With r2SCAN meta-GGA, we obtain for rock-salt ClNa (remark: doubtful: it includes the strain energy of another functional's geometry) a formation energy of -2.1 eV/atom. When ClNa (Fm-3m) is measured, the formation enthalpy is -411.15 kJ/mol (298.15 K).
Calculations on BaTe₆Zr (space group No. 38) with MACE-MPA-0 (machine-learned potential) (remark: doubtful: it includes the strain energy of another functional's geometry) yield a formation energy of -0.7 eV/atom.
Calculations on IrO₄Pt (space group No. 113) with DFT (PBEsol) (remark: doubtful: it includes the strain energy of another functional's geometry) yield a formation energy of -0.7 eV/atom.
With DFT (PBE), we obtain for wurtzite InN (remark: doubtful: it includes the strain energy of another functional's geometry) a formation energy of 0.1 eV/atom. Measurements on it find a formation enthalpy of -17 kJ/mol, or -0.09 eV/atom.
With PET-OMat-S+D3(BJ) (machine-learned potential), we obtain for ClRb (space group No. 221) a formation energy of -2.2 eV/atom. Measurements on ClRb (Fm-3m) find a formation enthalpy of -430.5 kJ/mol (298 K, thermochemical table).
With DFT (PBE), we obtain for ordered Hf₀.₅Zr₀.₅O₂ (space group No. 11) (remark: doubtful: it includes the strain energy of another functional's geometry) a formation energy of -3.5 eV/atom.
With SevenNet-l3i5 (machine-learned potential), we obtain for GeIn₂O₇Si (space group No. 8) a formation energy of -1.9 eV/atom.
With vdW-DF-cx, we obtain for ordered TiW₀.₅Mo₀.₅S₄ (space group No. 25) (remark: doubtful: it includes the strain energy of another functional's geometry) a formation energy of -1.1 eV/atom.
Calculations on Si₂TaTi (space group No. 65) with WC (remark: doubtful: it includes the strain energy of another functional's geometry) yield a formation energy of -0.4 eV/atom.
With PBE+D3(BJ), we obtain for Cl₄K₂Mg (space group No. 139) (remark: doubtful: it includes the strain energy of another functional's geometry) a formation energy of -2.1 eV/atom.
Calculations on In₃N₄Zr (space group No. 221) with DFT (PBE) yield a formation energy of 0.0 eV/atom.
With DFT (PBE), we obtain for AsO₄V (space group No. 63) a formation energy of -1.6 eV/atom.
Calculations on CrMo₃N₄ (space group No. 187) with r2SCAN meta-GGA (remark: doubtful) yield a formation energy of -0.5 eV/atom.
Calculations on H₃MnSn (space group No. 63) with MACE-MPA-0 (machine-learned potential) (remark: doubtful: it includes the strain energy of another functional's geometry) yield a formation energy of 0.2 eV/atom.
With SevenNet-l3i5 (machine-learned potential), we obtain for LiO₃Sb (space group No. 148) a formation energy of -1.7 eV/atom.
Calculations on IrNiPd₂Si₂ (space group No. 156) with PET-OMat-S (machine-learned potential) yield a formation energy of -0.5 eV/atom.